DFT results

Calculations on Th3RuTe2 [P4/mmm] with r2SCAN+rVV10 yield a crystal density of 10.99 g cm⁻³, a formation energy with respect to competing phases of 263 meV/atom, an E$_{coh}$ of 5.95 eV atom⁻¹ and a total density of states (TDOS) at E$_F$ of 0.90 per eV per atom. With r2SCAN, we obtain for Al$_6$Mg$_4$O$_{12}$Te [I$\bar{4}$3m, no. 217] a ΔH$_f$ of -3.05 eV atom⁻¹. Calculations on the (103) face of zirconium copper boride (ZrCu$_5$B$_2$) [Immm, no. 71] with r2SCAN (remark: on (103), N next to Cu and Zr, H to B and Zr) yield a dissociative chemisorption energy of NH$_3$ with fragments on neighbouring sites at the r²SCAN level of -1.68 eV. Calculations on ordered Sr$_{0.75}$Ca$_{0.25}$Ag [Pm, no. 6] with r2SCAN yield a crystal density of 5.02 g cm⁻³, a formation energy with respect to competing phases of 6 meV/atom, an E$_{coh}$ of 2.66 eV atom⁻¹ and a total density of states (TDOS) at E$_F$ of 0.53 per eV per atom. With r2SCAN, we obtain for Zr$_2$La$_2$O$_7$ pyrochlore a cell volume per atom of 14.4 Å3/atom. In experiments on Zr2La2O7 (Fd-3m), the volume is 14.35 Å³/atom (diffraction). With HSE06, we obtain for lithium manganese vanadium oxide (LiMnVO$_4$) [Cmcm, no. 63] a cell volume per atom of 11.3 Å3/atom. Experimentally, it has a volume of 11.45 Å³/atom (297 K, diffraction). Calculations on kesterite SnZnCuAgSe$_4$ with r2SCAN yield a ΔH$_f$ of -0.45 eV atom⁻¹. Calculations on silver zinc indium sulfide (Ag$_2$ZnIn$_2$S$_5$) [Cm, no. 8] with DD-RSH-CAM with spin-orbit coupling yield a theoretical band-gap energy of 1.69 eV.